DFT results

We ran DFT (PBEsol) on Ti4TaAg3 (space group P4/mmm) (remark: without LO-TO splitting) and found that its top optical phonon is 232 cm-1.

We ran r2SCAN meta-GGA on RhAuAg$_4$ (space group Pmmm) (remark: without LO-TO splitting) and found that its top optical phonon is 179 cm-1.

When AlB3N4 (space group P-43m) (at 16 GPa) is calculated with DFT (PBEsol) (remark: without LO-TO splitting), the top optical phonon is 1070 cm-1.

When Sc$_2$SnO$_5$ (space group Cmc2$_1$) is calculated with HSE12 (remark: without LO-TO splitting), the top optical phonon is 734 cm-1.

When MoNi$_5$ (space group Cmmm) is calculated with r2SCAN meta-GGA (remark: without LO-TO splitting), the top optical phonon is 271 cm-1.

When MgCd2ZnSe4 (space group Pm) (at 2 GPa) is calculated with DFT (PBEsol) (remark: without LO-TO splitting), the top optical phonon is 291 cm-1.

We ran Tersoff (force field) on 4H-Ge (space group P63/mmc) (-2.4% uniaxial strain along [11-20]) (remark: without LO-TO splitting) and found that its top optical phonon is 344 cm-1. Measurements on unstrained Ge (Fd-3m) find a highest zone-centre phonon of 301 cm⁻¹ (Raman spectroscopy).

We ran r2SCAN meta-GGA on HgTl2PbCl4 (space group C2/m) (-2% biaxial strain in the (100) plane) (remark: without LO-TO splitting) and found that its top optical phonon is 200 cm-1.

When LaCl2I (space group R-3m) is calculated with r2SCAN+D3(BJ) (remark: without LO-TO splitting), the top optical phonon is 261 cm-1.

When ZnY$_2$ScC (space group P4/mmm) is calculated with HSE06 hybrid DFT (remark: without LO-TO splitting), the top optical phonon is 472 cm-1.

When FrNa$_3$I$_4$ (space group Cmmm) is calculated with r2SCAN+D3(BJ)-ATM (remark: without LO-TO splitting), the top optical phonon is 155 cm-1.

We ran DFT (PBEsol) on FePt$_2$Sb (space group I4/mmm) (remark: without LO-TO splitting) and found that its top optical phonon is 175 cm-1.

When NbRh (space group P4/mmm) (+3.6% shear strain between [100] and [001]) is calculated with optB88-vdW (remark: without LO-TO splitting), the top optical phonon is 218 cm-1.

We ran DFT (PBEsol) on LiYTe$_2$ (space group I4$_1$/amd) (remark: without LO-TO splitting) and found that its top optical phonon is 171 cm-1.

When MgB$_2$SiO$_6$ (space group R$\bar{3}$) is calculated with DFT (PBEsol) (remark: without LO-TO splitting), the top optical phonon is 1250 cm-1.

When TaW$_3$Mo$_4$ (space group Pmmm) (+1.5% (100) biaxial strain) is calculated with EAM (force field) (remark: without LO-TO splitting), the top optical phonon is 251 cm-1.

When Lu2TiNbGe2 (space group P-4m2) is calculated with PET-OMat-S (machine-learned potential) (remark: without LO-TO splitting), the top optical phonon is 275 cm-1.

When RaB$_2$H$_6$ (space group R3m) is calculated with PET-MAD-S 1.6 (machine-learned potential) (remark: without LO-TO splitting), the top optical phonon is 2262 cm-1.

We ran DFT (PBEsol) on SnSeTe (space group C2/m) (remark: without LO-TO splitting) and found that its top optical phonon is 178 cm-1.

When Na$_2$AsPS$_4$ (space group P1) (uniaxial strain ∥ [001]: +2%) is calculated with r2SCAN+D3(BJ) (remark: without LO-TO splitting), the top optical phonon is 512 cm-1.

We ran DFT (PBEsol) on TaMo$_8$ (space group I4/mmm) (external pressure of 1.5 GPa) (remark: without LO-TO splitting) and found that its top optical phonon is 277 cm-1.

When SrNiBr$_6$ (space group R$\bar{3}$m) is calculated with HSE06 hybrid DFT (remark: doubtful: it relaxed to a cell whose proportions differ from the given one's by over 8%; without LO-TO splitting), the top optical phonon is 286 cm-1.

We ran DFT (PBEsol) on SrPtGe$_3$ (space group I4mm) (uniaxial strain ∥ [001]: +3.6%) (remark: without LO-TO splitting) and found that its top optical phonon is 218 cm-1.

We ran rigid-ion Morse (force field) on pyrite-type SnO2 (space group Pa-3) (-0.5% uniaxial strain along [111]) (remark: without LO-TO splitting) and found that its top optical phonon is 776 cm-1. When unstrained SnO2 (P42/mnm) is measured, the highest zone-centre phonon is 781 cm⁻¹ (Raman).